Simulation summary

compound & symmetry & system & theory & remark & volume per atom [Å³ per atom] & expt. \\
\hline
In2TeS & R-3m & - & r²SCAN & - & 26.2 & - \\
PbSiPAs & No. 160 & at a pressure of 4 GPa & LDA & - & 21.3 & - \\
SnPbBa2O6 & No. 123 & biaxially strained by +0.5% in the (001) plane & PBEsol & - & 14.9 & - \\
K4AgAuP2 & C2/m & C2/m order with 33% unlike pairs & PBEsol & - & 27.3 & - \\
Cu2CdO3 & No. 156 & - & SevenNet-l3i5 (machine-learned potential) & - & 13.5 & - \\
TiHfPb2O6 & No. 160 & - & r²SCAN & - & 13.3 & - \\
Al2Ga2InAs5 & No. 8 & biaxially strained by +2% in the (001) plane & PET-OMAD-S (machine-learned potential) & - & 24.4 & - \\
PtRuRe2Si2 & No. 31 & - & MACE-MPA-0 (machine-learned potential) & - & 13.8 & - \\
ordered W0.5Mo0.5S2 & No. 164 & biaxially strained by +1% in the (0001) plane & r2SCAN+D3(BJ)+SOC & - & 18.2 & - \\
PbMgLi2 & No. 225 & - & PBEsol & - & 19.2 & volume 19.49 Å³/atom (diffraction) \\
FeNi & No. 166 & uniaxial [0001] strain of +0.5% & EAM (force field) & - & 11.3 & unstrained FeNi (P4/mmm): volume 11.49 Å³/atom (diffraction) \\
ordered Ge0.75Sn0.25 & No. 187 & - & PBE & - & 26.9 & - \\
ZnTe & F-43m & - & PBE & - & 29.5 & volume 28.22 Å³/atom (diffraction) \\
SnGe2S3 & I4/mmm & - & PBE & - & 21.9 & - \\
Ag & Fm-3m & - & PW91 & - & 17.8 & volume 17.06 Å³/atom (diffraction) \\
Mo2W5N7 & No. 187 & at a pressure of 6 GPa & r²SCAN & - & 10.1 & - \\
NbCrGe & P-62m & +3% uniaxial strain along [0001] & PBEsol & - & 14.4 & - \\
OsMoTa2 & No. 225 & - & PBE & - & 16.4 & - \\
ordered Hf0.5Ti0.5O2 & No. 119 & biaxially strained by -0.8% in the (001) plane & PBE & - & 12.7 & - \\
In4AsN3 & No. 215 & uniaxial [111] strain of +1.5% & GFN1-xTB (tight binding) & - & 19.5 & - \\
ScCuTe2 & P3m1 & -1% uniaxial strain along [11-20] & PET-OMat-S+D3(BJ) (machine-learned potential) & - & 25.0 & - \\
Co3Mn & No. 166 & - & PBEsol & - & 10.9 & - \\
Hf3TiN4 & Pm-3m & +1% biaxial strain in the (111) plane & PBEsol & - & 11.0 & - \\
Zr2Lu2O7 pyrochlore & - & - & PBEsol & - & 12.4 & - \\
SiC & P63mc & +1.6% biaxial strain in the (0001) plane & PBE & - & 10.8 & unstrained SiC (R3m): volume 10.35 Å³/atom (diffraction) \\
Mn2SeSO8 & No. 38 & biaxially strained by +2% in the (001) plane & r²SCAN & - & 12.8 & - \\
marcasite-type chromium diantimonide & - & - & LDA & not the ground state & 21.2 & volume 22.59 Å³/atom (diffraction) \\
AlLuLa2O6 & No. 187 & - & PBE & - & 15.1 & - \\
tetratantalum hafnium pentacarbide & No. 71 & - & PBE & - & 11.5 & - \\
SrAgNiF6 & P-31c & - & PBE+U & - & 15.6 & - \\
VCdBaO4 & No. 107 & - & LDA & - & 12.8 & - \\
ordered InP0.75Sb0.25 & No. 38 & - & SevenNet-0 (machine-learned potential) & - & 28.9 & - \\